DFT results

With DFT-r2SCAN, we obtain for orthorhombic Al₄BSb₅ in Imm2 a directionally averaged hole effective mass (harmonic mean) of 0.169 m_0.
Calculations on BaPdTe2O6 in C2/c with vdW-DF3-opt2 yield a directionally averaged hole effective mass (harmonic mean) of 1.730 m_0.
With r2SCAN+D3(BJ)-ATM, we obtain for Sr2Sc3InO8 in Cm (remark: doubtful) a directionally averaged hole effective mass (harmonic mean) of 1.493 m_0.
Calculations on tetragonal NaMgBN₂ in I4̄m2 with DFT-HSE06 yield a calculated E_gap of 3.08 eV.
With DFT-PBEsol, we obtain for TiGa2Al3 in P-4m2 a formation energy per atom of -0.24 eV/atom.
Calculations on Ti2CoAl3 in R-3m with DFT-HSE06 yield a lowest Γ-point phonon frequency excluding acoustic modes (imaginary reported as negative) of 113.6 1/cm.
Calculations on orthorhombic Ca₂SbPtN₂ in Pmmm with DFT-r2SCAN yield a formation energy per atom of -0.55 eV/atom.
With DFT-PBEsol, we obtain for Os6AlSi in P4/mmm a formation energy per atom of 0.31 eV/atom.
Calculations on tetragonal InGa₂Al₂N₅ in I4̄m2 with DFT-PBEsol yield a calculated E_gap of 1.44 eV.
With OFR2, we obtain for cubic Pt₃Si in Pm3̄m a formation energy per atom of -0.30 eV/atom. Measurements on Pt3Si (phase not stated) find a formation enthalpy of -211 kJ/mol, or -0.546 eV/atom (298 K).
With r2SCAN+D3(BJ), we obtain for rhombohedral AlTe in R3m (at 1.5 GPa) a volumetric change of -5.250 %.
With LAK, we obtain for hexagonal ZrO in P-62m an average volume per atom of 13.3 Å^3/atom. Measurements on ZrO (Fm-3m) find a volume of 12.33 Å³/atom (diffraction).
With DFT-PBEsol, we obtain for HfScAu8Zn2 in P-1 (at 1.5 GPa) a mean density of states in a window of roughly ±0.4 eV centred on E_F of 0.334 states/eV per atom.
Calculations on tetragonal VMo₇ in P4/mmm with DFT-r2SCAN yield a mean density of states in a window of roughly ±0.2 eV centred on E_F of 0.536 states/eV per atom.
With DFT-PBEsol, we obtain for Ba2MgAs2 in Cmc21 a formation energy per atom of -1.06 eV/atom.
With DFT-PBEsol, we obtain for h-TiAl₂ (+2.25% shear deformation between [100] and [001]) (remark: without LO-TO splitting) a highest optical phonon frequency at Γ of 366 1/cm.